With r2SCAN meta-GGA, we obtain for WRu2Zn (space group Fm-3m) an average volume per atom of 14.0 Å3/atom.
With r2SCAN meta-GGA, we obtain for Ba10Gd2Y3Cu15O35 (space group P2/m) an average volume per atom of 13.3 Å3/atom.
With r2SCAN+rVV10, we obtain for SrAuP (space group P63/mmc) an average volume per atom of 22.8 Å3/atom.
With r2SCAN meta-GGA, we obtain for YCu2P2 (space group P-3m1) an average volume per atom of 16.8 Å3/atom.
Calculations on TiNiCu (space group I4mm) with r2SCAN meta-GGA yield an average volume per atom of 12.6 Å3/atom.
With r2SCAN+U, we obtain for Sr(VO)2(PO4)2 (space group Fdd2) an average volume per atom of 11.5 Å3/atom. Experiment gives it a volume of 11.50 Å³/atom (293 K, diffraction).
With r2SCAN meta-GGA, we obtain for orthorhombic inverse perovskite Sr3SiO an average volume per atom of 25.6 Å3/atom. In experiments on it, the volume is 25.54 Å³/atom (diffraction).
Calculations on Ti5GeSi2 (space group I4/mcm) with r2SCAN meta-GGA yield an average volume per atom of 15.6 Å3/atom.
Calculations on BaSiTeO6 (space group P312) with r2SCAN meta-GGA yield an average volume per atom of 14.0 Å3/atom.
Calculations on NbVSnC (space group P-3m1) (ISPIN = 1) with r2SCAN meta-GGA yield an average volume per atom of 14.7 Å3/atom.
With r2SCAN meta-GGA, we obtain for LaRu2Ge2 (space group I4/mmm) an average volume per atom of 18.8 Å3/atom.
With r2SCAN meta-GGA, we obtain for CuTaNbS4 (space group P3m1) an average volume per atom of 18.2 Å3/atom.